Calculated properties

CrPt5 (P4/mmm); AM05 (remark: doubtful: it includes the strain energy of another functional's geometry); energy of formation -0.08 eV/atom
Ta3NbTi2C6 (P3m1); TPSS; computed band gap 0.00 eV
HfNbCN (I41md); HISS; computed band gap 0.00 eV
BaCu2Sb2 (P4/nmm); HSE06; volume 23.8 Å³/atom
hexagonal close-packed Ru, -1% strain applied along the [1-100] axis; PET-MAD-S 1.6 (machine-learned potential); volume 13.4 Å³/atom; vs measured: unstrained Ru (P63/mmc): volume = 13.57 Å³/atom (diffraction)
tetragonal LaOF; r2SCAN; mean electronic relative permittivity 3.381; long-wavelength refractive index (mean over directions) 1.839; birefringence (extraordinary less ordinary index) -0.109
LaZr2Ga2 (I4/mmm); rVV10; density of states within about 0.2 eV of the Fermi level 1.240 states/eV per atom
Au2CaGeSe2Te2 (C2); PBEsol (remark: doubtful: the cells may differ in a second way, such as a distortion that only some of them made, so their differences needn't come from the stated change); computed smallest direct gap 1.144 eV
Rb4I3BrF4 (Amm2); r2SCAN+D3(BJ)-ATM; static permittivity 8.1
BaAuSn3 (I4mm); r2SCAN; density of states within about 0.2 eV of the Fermi level 0.243 states/eV per atom; Drude plasma energy (mean over directions) 4.478 eV; Drude plasma energy (in the basal plane) 5.265 eV; Drude plasma energy (along c) 2.175 eV; resistivity times mean free path, ρλ (mean over directions) 25.61 10⁻¹⁶ Ω m²; resistivity times mean free path, ρλ (in the basal plane) 19.07 10⁻¹⁶ Ω m²
CdZn2S2Se (R3m); r2SCAN; energy of formation -0.85 eV/atom
Ca2Rh3 (Immm); optB88-vdW; density of states within about 0.2 eV of the Fermi level 0.999 states/eV per atom; spin polarisation near the Fermi level -28.19 %; largest spin moment on one atom 0.383 μB
LiZrRhSn (F-43m); HSE06; computed band gap 1.80 eV
LuRuIn5 (P4/mmm); PET-MAD-S 1.6 (machine-learned potential) (remark: without LO-TO splitting); top optical phonon 203 cm-1
ZnZr3Ti2 (P4/mmm); PET-OMat-S (machine-learned potential); elastic constant C44 53.19 GPa; Poisson's ratio (Hill average) 0.371; longitudinal speed of sound in a polycrystal 4.521 km/s; transverse speed of sound in a polycrystal 2.044 km/s; elastic Debye temperature 253.5 K
TiCuAg (I4mm); BLYP; net moment 0.15 μB/atom
TiSi4C5 (P3m1); PET-MAD-S 1.6 (machine-learned potential); volume 10.9 Å³/atom
Zn3Cd2In2S8 (F222); r2SCAN0 (remark: doubtful: it includes the strain energy of another functional's geometry); energy of mixing from Zn5In2S8 and Cd5In2S8 in the I-4m2 structure 7.683 meV/atom
BaAuGe3 (I4mm); MS-B86bl; energy of formation -0.53 eV/atom
KBaSeI (P4/mmm); PET-OMAD-S (machine-learned potential); elastic constant C44 5.59 GPa; Poisson's ratio (Hill average) 0.268; longitudinal speed of sound in a polycrystal 3.045 km/s; transverse speed of sound in a polycrystal 1.714 km/s; elastic Debye temperature 168.8 K
Rh4Ni (I4/m); r2SCAN (remark: without LO-TO splitting); top optical phonon 231 cm-1
Ba2BiBr (C2/m); r2SCAN; computed band gap 1.12 eV
RbLuTe2 (R-3m); PET-OMAD-S+D3(BJ) (machine-learned potential); shear modulus (Hill average) 17.07 GPa; Young's modulus (Hill average) 43.70 GPa; elastic constant C11 52.13 GPa; elastic constant C12 17.16 GPa; elastic constant C13 25.73 GPa; elastic constant C33 59.60 GPa
MgCdSe2 (R3m); SCAN (remark: doubtful: it includes the strain energy of another functional's geometry); energy of formation -1.06 eV/atom
Ti2SnS5Te (P1); HISS+SOC; computed band gap 0.70 eV
RuGa2 (Fddd), -1% biaxial strain parallel to (100); PBEsol+DMFT; largest lasting moment of a d shell in the paramagnet 0.028 μB; largest instantaneous moment of a d shell 1.457 μB
Sr3CaSb8 (Cm); HSE06; volume 31.5 Å³/atom
K2YO6I (Fm-3m), +1% biaxial strain parallel to (001); PBEsol; computed band gap 2.08 eV
AlBNAs (Pmm2); HSE06; volume 12.1 Å³/atom
Ti3Ir2PdAl3 (P-62m); BLYP; density of states within about 0.2 eV of the Fermi level 0.334 states/eV per atom
V2MoO8 (Cmm2), -1% strain applied along the [001] axis; PBEsol; energy relative to the unstrained cell 0.194 meV/atom; uniaxial stress, positive in tension -0.501 GPa
VW2B2 (P4/mbm); r2SCAN; phonon-limited resistivity at 300 K 18.9 μΩ cm